ordered Cd₀.₅Zn₀.₅Se (space group R3m) by HSE06 -> calculated widest gap near the Fermi level 1.685 eV, calculated gap between filled and empty levels 1.685 eV; vs measured: Cd0.5Zn0.5Se (alloy, F-43m): band gap 2.1 eV (experimental value quoted from Adachi's 2009 compilation)
chalcopyrite cadmium silicon arsenide, niobium substitutional on cadmium, on 1 of 10 sublattice sites by HSE06 -> calculated widest gap near the Fermi level 0.481 eV, calculated gap between filled and empty levels 0.481 eV, net spin moment of the cell 1 μB, largest spin moment on one atom 0.651 μB; vs measured: undoped CdSiAs2 (I-42d): band gap 1.6 eV
Sc₂CsF₇ (space group Cmmm), neutral fluorine self-interstitial, 30-atom simulation cell by HSE06 -> calculated widest gap near the Fermi level 4.435 eV, calculated gap between filled and empty levels 3.667 eV, net spin moment of the cell 1 μB, largest spin moment on one atom 0.495 μB
RbScHgBr6 (space group P312) by vdW-DF3-opt1 -> calculated widest gap near the Fermi level 1.945 eV, calculated gap between filled and empty levels 1.945 eV